First-principles data

C₁₄H₁₅N₅O in P-1 / r2SCAN+rVV10 / N 2p PDOS per atom integrated over occupied states: 3.3 / normalized first moment of the occupied N 2p projected density of states about the VBM: -5.34 eV
HgC₃NH₄Cl₂ in P-1 / r2SCAN+rVV10 / ⟨V_Bader⟩(N): 14.1 Å3 / ⟨V_Bader⟩(H): 6.2 Å3 / ⟨V_Bader⟩(Hg): 21.2 Å3 / ⟨V_Bader⟩(C): 9.4 Å3 / ⟨V_Bader⟩(Cl): 30.1 Å3
BaYPd₈B₂ in P6/mmm / DFT (r2SCAN) / NN Pd–B separation: 2.16 Å / Pd–Pd nearest-neighbor distance: 2.75 Å / NN Y–Pd separation: 3.11 Å / NN Ba–Pd separation: 3.17 Å
NaNpN₂ in C2/m / r2SCAN shifted to the HSE06 gap / refractive index in the long-wavelength limit: 2.34 / electronic dielectric constant: 5.48 / optical constant n at 589 nm: 2.46 / optical birefringence (λ → ∞): 0.696 / birefringence value (Δn) at λ = 589 nm: 0.770 / Abbe value: 12
HfNbCu2Si4 in P4mm / DFT (r2SCAN) / NN Cu–Si separation: 2.39 Å / Si–Si nearest-neighbor distance: 2.55 Å / NN Nb–Si separation: 2.68 Å / NN Hf–Si separation: 2.69 Å
DyAu₃Al₇ in R-3c / DFT (r2SCAN) / average interband ε₂ between 800 and 2500 nm: 25
La₃BiN in Pm-3m / r2SCAN+rVV10 / computed E_gap with SO coupling: 0.00 eV
Ca₃Be₂(HPO₄)₂(PO₄)₂·4H₂O in P2₁/c / r2SCAN+SOC / spin-orbit-induced spin splitting in the valence band: 0.00 meV / valence-band spin-splitting constant: 0.00 eV Å / spin-orbit-induced spin splitting in the conduction band: 0.00 meV / k-linear conduction-band spin-splitting coefficient: 0.00 eV Å
Pt6AlGe in P4/mmm / DFT (r2SCAN) / imaginary dielectric function ε_2 (interband only) at 0.5 eV: 11 / imaginary dielectric function ε_2 (interband only) at 0.75 eV: 15 / imaginary dielectric function ε_2 (interband only) at 1 eV: 18 / imaginary dielectric function ε_2 (interband only) at 1.25 eV: 28 / imaginary dielectric function ε_2 (interband only) at 1.5 eV: 32 / imaginary dielectric function ε_2 (interband only) at 2 eV: 40
Y₂ZrRh₃ in P-3m1 / DFT (r2SCAN) / zz component of the Y electric-field-gradient tensor in its principal axis system: -0.23 ×10²¹ V/m² / electric field gradient asymmetry η at the yttrium nucleus: 0.00 / zz component of the Zr electric-field-gradient tensor in its principal axis system: 1.23 ×10²¹ V/m² / electric field gradient asymmetry η at the zirconium nucleus: 0.00 / absolute value of eQV_zz/h at the zirconium nucleus: 5.22 MHz / highest nuclear quadrupole resonance frequency of zirconium: 1.56 MHz
Sc₂HfPd₃Ge₃ in Amm2 / DFT (r2SCAN) / CIELAB lightness: 73 / redness (a*): 3 / colour coordinate b*: 2 / C* value in CIELAB color space: 3
SrAgGa₂ in R-3m / DFT (r2SCAN) / zz component of the Sr electric-field-gradient tensor in its principal axis system: -0.76 ×10²¹ V/m² / electric field gradient asymmetry η at the strontium nucleus: 0.00 / absolute value of eQV_zz/h at the strontium nucleus: 5.61 MHz / highest nuclear quadrupole resonance frequency of strontium: 0.935 MHz / zz component of the Ag electric-field-gradient tensor in its principal axis system: 8.21 ×10²¹ V/m² / electric field gradient asymmetry η at the silver nucleus: 0.00
ZrIrCu in Cmcm / DFT (r2SCAN) / elastic constant C11: 271 GPa / elastic constant C12: 145 GPa / elastic constant C13: 159 GPa / elastic constant C22: 252 GPa / elastic constant C23: 140 GPa / elastic constant C33: 271 GPa
K₄IrO₅ in I4 / DFT (r2SCAN) / NN Ir–O separation: 1.85 Å / NN K–O separation: 2.60 Å
SmGa in Cmcm / DFT (r2SCAN) / μ_Sm (excl. 4f moments): 0.10 μ_B
MnRu4Al3 in P4/mmm / DFT (r2SCAN) / cell volume per atom: 13.2 Å3/atom
Au₄Ga₂Sn in Cmmm / DFT (r2SCAN) / imaginary dielectric function ε_2 (interband only) at 0.5 eV: 108 / imaginary dielectric function ε_2 (interband only) at 0.75 eV: 93 / imaginary dielectric function ε_2 (interband only) at 1 eV: 67 / imaginary dielectric function ε_2 (interband only) at 1.25 eV: 45 / imaginary dielectric function ε_2 (interband only) at 1.5 eV: 32 / imaginary dielectric function ε_2 (interband only) at 2 eV: 17
In₅P₃S₃ in Pmm2 / r2SCAN+rVV10 / energy offset between the first and second valence bands: 0.17 eV
Mg₂Pd₅Al in Pbam / DFT (r2SCAN) / unscreened Drude plasma energy: 4.52 eV / minimum principal-axis bare plasma energy ħω_p,min: 4.28 eV / −ε_1/ε_2 at 633 nm: 0.71 / solar absorptance of an opaque sample: 35 % / visible light transmittance of a 10 nm film: 27 % / hyperbolic bandwidth: 0.00 eV
MnPd₃Cu₄ in I4/mmm / DFT (r2SCAN) / DOS at the Fermi level: 0.42 per eV per atom
ordered Sr₀.₂₅Ca₀.₇₅O in Pm-3m / DFT (r2SCAN) / bulk modulus divided by modulus of rigidity: 1.48 / speed of longitudinal sound waves: 7.38 km s⁻¹ / v_t: 4.40 km s⁻¹ / mean sound speed: 4.87 km s⁻¹ / Debye temperature (Θ_D): 592 K / minimum lattice thermal conductivity κ_min: 1.5 W/(m·K)
Rb₂ZrSeS₂ in Cmcm / r2SCAN+rVV10 / ⟨V_Bader⟩(Rb): 29.2 Å3 / ⟨V_Bader⟩(Zr): 14.0 Å3 / ⟨V_Bader⟩(Se): 48.0 Å3 / ⟨V_Bader⟩(S): 33.5 Å3
Zn in C2/m / DFT (r2SCAN) / elastic constant C11: 81.2 GPa / elastic constant C12: 47.8 GPa / elastic constant C13: 71.6 GPa / elastic constant C22: 185 GPa / elastic constant C23: 72.5 GPa / elastic constant C33: 144 GPa
δ-GaSe / r2SCAN+rVV10 / shear modulus G: 19.8 GPa / Young's modulus: 49.2 GPa / Poisson's ratio: 0.24 / mass per unit volume: 5.03 g/cm^3 / bulk modulus B: 26.5 GPa / Ranganathan–Ostoja-Starzewski anisotropy index: 3.3 [lab value: GaSe (P-6m2): bulk modulus 35.5 GPa (synchrotron X-ray diffraction in a diamond anvil cell); GaSe (phase not stated): density 5.03 g/cm³ (298 K)]
LaRhTiO6 in C2 / DFT (r2SCAN) / hole effective mass along a direction 22° from [101]: 4.7 m0 / hole effective mass along [010]: 6.6 m0 / hole effective mass along a direction 21° from [10−1]: 10 m0
GdRh₃C in Pm-3m / DFT (r2SCAN) / mean Bader effective charge Q_B of Gd: 1.58 e / mean Bader effective charge Q_B of Rh: -0.26 e / mean Bader effective charge Q_B of C: -0.80 e
RbAuBi₂ in P2/m / r2SCAN+rVV10 / enthalpy of formation: -0.27 eV atom⁻¹
TiTa2Nb2 in C2/m / DFT (r2SCAN) / hyperbolic bandwidth: 0.00 eV / average interband ε₂ between 800 and 2500 nm: 47
BaMg₂Au₄Zn in R-3m / DFT (r2SCAN) / volume-normalized absorption cross section of a small nanosphere in water (400–700 nm): 14 μm²/μm³ / volume-normalized absorption cross section of a small nanosphere in water (700–1350 nm): 3.6 μm²/μm³
C13H14ClN3O2 in P21 / r2SCAN+rVV10 / C 2p PDOS per atom integrated over occupied states: 2.8 / normalized first moment of the occupied C 2p projected density of states about the VBM: -4.91 eV / H 1s PDOS per atom integrated over occupied states: 0.7 / normalized first moment of the occupied H 1s projected density of states about the VBM: -5.19 eV / O 2p PDOS per atom integrated over occupied states: 4.7 / normalized first moment of the occupied O 2p projected density of states about the VBM: -3.67 eV
SnSb₃ in Pmm2 / r2SCAN+rVV10 / DOS at the Fermi level: 0.44 per eV per atom
Li3Ce2PuS6 in C2/m / DFT (r2SCAN) / magnetic moment on the cerium atom: 1.00 μ_B / magnetic moment on the plutonium atom: 4.71 μ_B